Computed values

1. monoclinic scandium niobium sulfide (ScNbS4) (P2/m, No. 10), freestanding sheet, 1 layer: PBE+D3(BJ) enthalpy of formation -1.30 eV per atom
2. cubic Na3SI (Pm-3m, No. 221): DFT-PBEsol (remark: doubtful: it includes the strain energy of another functional's geometry) enthalpy of formation -1.18 eV per atom
3. Sn2Pb2SeS3 (I4/mmm): DFT-PBE (remark: doubtful: it includes the strain energy of another functional's geometry) enthalpy of formation -0.46 eV per atom
4. tetragonal LaSbTe (P4/nmm, No. 129): DFT (LDA) (remark: doubtful: it includes the strain energy of another functional's geometry) enthalpy of formation -1.31 eV per atom
5. Sb4Te5Se (Pm): r2SCAN+D3(BJ) (remark: doubtful: it includes the strain energy of another functional's geometry) enthalpy of formation -0.14 eV per atom
6. monoclinic Mg8S6TeSe (Pm, No. 6): MACE-MPA-0 (machine-learned potential) enthalpy of formation -1.32 eV per atom
7. alpha-tin monoxide (P4/nmm, No. 129), freestanding sheet, 1 layer: DFT-r2SCAN (remark: doubtful: it includes the strain energy of another functional's geometry) enthalpy of formation -1.31 eV per atom
8. monoclinic tungsten molybdenum telluride (WMoTe4) (P2_1/m, No. 11): r2SCAN+D3(BJ) enthalpy of formation -0.20 eV per atom
9. tetragonal Fe3MnPtNi intermetallic (P4mm, No. 99): DFT-PBEsol (remark: doubtful) enthalpy of formation -0.03 eV per atom
10. orthorhombic indium sulfide (In4S3) (Pnnm, No. 58): DFT (LDA) enthalpy of formation -0.50 eV per atom
11. tetragonal MoGeSi (I4mm, No. 107): DFT-PBE enthalpy of formation -0.29 eV per atom
12. trigonal TiMo3C3N (P3m1, No. 156): MACE-MPA-0 (machine-learned potential) enthalpy of formation -0.18 eV per atom
13. orthorhombic hafnium niobium titanium oxide (HfNb2TiO8) (Cmm2, No. 35): SevenNet-l3i5 (machine-learned potential) enthalpy of formation -2.81 eV per atom
14. monoclinic zinc metasilicate (C2/m, No. 12): MACE-MPA-0 (machine-learned potential) (remark: doubtful: it relaxed to a cell whose proportions differ from the given one's by over 8%) enthalpy of formation -2.33 eV per atom; vs measured: ZnSiO3 (phase not stated): formation enthalpy = -2.612 eV/atom (298 K)
15. hexagonal niobium chromium germanide (NbCrGe) (P-62m, No. 189): PET-OMat-S (machine-learned potential) enthalpy of formation -0.28 eV per atom
16. CsNiCl3-type cesium cadmium bromide: r2SCAN+D4 (remark: doubtful: it includes the strain energy of another functional's geometry) enthalpy of formation -1.64 eV per atom; vs measured: formation enthalpy = -743 kJ/mol (powder, 298.1 K, solution calorimetry)